Computed values

fluorite-type CoSi₂ in Fm-3m, -1.2% strain applied along the [111] axis by GFN1-xTB (tight binding) -> mean atomic volume 14 Å3/atom; vs measured: unstrained CoSi2 (Fm-3m): volume 12.87 Å³/atom (diffraction)
Pt8Ge3Si5 in Pm, +1% uniaxial strain along [100] by DFT (PBE) -> mean atomic volume 16 Å3/atom
cubic TiS₂, +0.75% (001) biaxial strain by PET-OMAD-S+D3(BJ) (machine-learned potential) -> mean atomic volume 17 Å3/atom; vs measured: unstrained TiS2 (C2/m): volume 39.12 Å³/atom (diffraction)
Hf₂TiC₂N in P3m1 by revPBE -> mean atomic volume 12 Å3/atom
SnGeSi6 in R3m by DFT (LDA) -> mean atomic volume 21 Å3/atom
NiCo₅ in P2/m, -1.5% (001) biaxial strain by CHGNet 0.3.0 (machine-learned potential) -> mean atomic volume 11 Å3/atom
SiO2 in Pccn, +1.6% biaxial strain in the (100) plane by MACE-MPA-0 (machine-learned potential) -> mean atomic volume 14 Å3/atom; vs measured: unstrained SiO2 (P3221): volume 12.56 Å³/atom (diffraction)
dhcp Pd in P63/mmc by GFN1-xTB (tight binding) -> mean atomic volume 16 Å3/atom; vs measured: Pd (Fm-3m): volume 14.71 Å³/atom (diffraction)
InPS₄ in I-4, +1.5% (100) biaxial strain by DFT (PBEsol) -> mean atomic volume 24 Å3/atom; vs measured: unstrained InPS4 (I-4): volume 23.87 Å³/atom (diffraction)
wurtzite ZnO in P63mc, +3% biaxial strain in the (0001) plane by PET-MAD-S 1.6 (machine-learned potential) -> mean atomic volume 12 Å3/atom; vs measured: unstrained ZnO (P63mc): volume 11.90 Å³/atom (298 K, diffraction)
wurtzite CdS in P6₃mc, +3% (0001) biaxial strain by DFT (PBEsol) -> mean atomic volume 25 Å3/atom; vs measured: unstrained CdS (P63mc): volume 25.12 Å³/atom (diffraction)
NbWSi₂ in Pmc2₁ by DFT (r2SCAN) -> mean atomic volume 15 Å3/atom
Ga₂InN₃ in P3m1 by PET-MAD-S 1.6 (machine-learned potential) -> mean atomic volume 13 Å3/atom
rock-salt SnSe in Fm-3m by PET-OMat-S (machine-learned potential) -> mean atomic volume 28 Å3/atom; vs measured: volume 27.27 Å³/atom (diffraction)
ordered Sn₀.₇₅Ge₀.₂₅O₂ in C2/m by DFT (PBEsol) -> mean atomic volume 11 Å3/atom
W₂TaN₃ in P-62c, -1.2% (0001) biaxial strain by MACE-MPA-0 (machine-learned potential) -> mean atomic volume 10 Å3/atom